First-principles data

TaSiC2 [P63mc] / MACE-MPA-0 (machine-learned potential) / formation energy 0.0 eV per atom
MgSiN2 [P3m1] / PBEsol+D3(BJ) / V/N 11 Å³ per atom
ZnCoTe₂ [P3̄m1, No. 164], +1.5% uniaxial strain along [11-20] / RPBE / V/N 21 Å³ per atom
CdCaBr₄ [P2/m, No. 10] / PET-OMat-S+D3(BJ) (machine-learned potential) / G_VRH 8.58 GPa / aggregate Young's modulus Y (VRH) 22.04 GPa / isotropic Poisson ratio (VRH) 0.285
ordered Zr₀.₅Ti₀.₅N [Cmmm, No. 65], +0.5% biaxial strain in the (010) plane / r2SCAN / length of lattice vector a 8.922 angstrom / b-axis length 12.48 angstrom / cell parameter along the c axis 3.143 angstrom / D_calc 6.342 g/cm3 / average nearest-neighbor distance 2.169 angstrom / smallest first-neighbour distance of titanium 2.115 angstrom
lutetium monosilicide [Cmcm, No. 63] / PBEsol / formation energy -0.9 eV per atom
ZnCuS₂ [P4̄m2, No. 115], -1% biaxial strain in the (110) plane / PBE / strain perpendicular to the (110) plane 1.491 %
Pt₃HfS₈ [C2/m, No. 12] / LDA / calculated bandgap 0.7 eV
W2Mo2STe7 [Pm], +2% uniaxial strain along [100] / r2SCAN / electron band mass 0.65 m0
TaLu₃O₇ [Cmmm, No. 65] / PBE / formation energy -3.4 eV per atom
CoCdTe₂ [R3m, No. 160] / PBEsol (remark: not the ground state) / formation energy 0.0 eV per atom
Ga2SeS, sheet / r2SCAN (remark: doubtful) / E_vac − E_VBM 6.3 eV
CoTiCa₂O₆ [P4/mmm, No. 123] / PET-OMat-S (machine-learned potential) / V/N 11 Å³ per atom
ordered WSe₁.₇₅S₀.₂₅ [Cm, No. 8], +0.75% shear strain between [001] and [010] / PBE+D3(BJ) (remark: doubtful) / electron band mass 0.46 m0
In₂NiCo [P4/mmm, No. 123], -1.6% biaxial strain in the (001) plane / PBEsol / strain perpendicular to the (001) plane 2.642 %
Sn₂LaKO₆ [P4/mmm, No. 123], +2% uniaxial strain along [001] / PBE+D3 / calculated bandgap 1.2 eV
alumina [P4̄m2, No. 115] / rigid-ion Morse (force field) / V/N 10 Å³ per atom [measured: Al2O3 (R-3c): volume 8.50 Å³/atom (diffraction)]
cubic potassium bismuthide / PBEsol / V/N 39 Å³ per atom [measured: K3Bi (P63/mmc): volume 45.17 Å³/atom (diffraction)]
TaHfS₂Te₂, two-dimensional (2D) nanosheet, -0.5% biaxial strain in its plane / PBEsol / density of electronic states g(E) within roughly 0.2 eV on either side of the Fermi level 0.520 states/eV per atom / E_strain 0.628 meV per atom / average in-plane stress (tensile positive) -0.375 N/m
beta-silicon nitride, -2.4% uniaxial strain along [1-100] / GFN1-xTB (tight binding) / electron band mass 1.31 m0 [measured: Si3N4 (amorphous): electron mass 0.5 m_e (film, approximate value)]
ordered InP₀.₇₅As₀.₂₅ [Amm2, No. 38] / PBE / calculated Eg^dir 0.360 eV
CaNi2O4 [I41/a] / PBE / formation energy -1.4 eV per atom
C15 Ru₂Th, +2% biaxial strain in the (001) plane / r2SCAN / E_strain 0.826 meV per atom / average in-plane stress (σxx + σyy)/2 (tensile > 0) 0.675 GPa
FeMgO₃ [R3̄, No. 148], +1% uniaxial strain along [0001] / PBEsol / density of electronic states g(E) within roughly 0.2 eV on either side of the Fermi level 0.563 states/eV per atom / degree of spin polarisation around EF -100 % / maximum site-projected spin moment 1.586 Bohr magnetons / E_strain 0.621 meV per atom / uniaxial stress (tension positive) 2.130 GPa